Computed values

- rock salt tantalum(IV) carbide, -2.4% biaxial strain in the (111) plane: rVV10 volume 11 Å³/atom; vs expt.: unstrained TaC (Fm-3m): volume = 11.04 Å³/atom (diffraction)
- K2PdHg2Cl8 in No. 12: HSE06 hybrid DFT volume 29 Å³/atom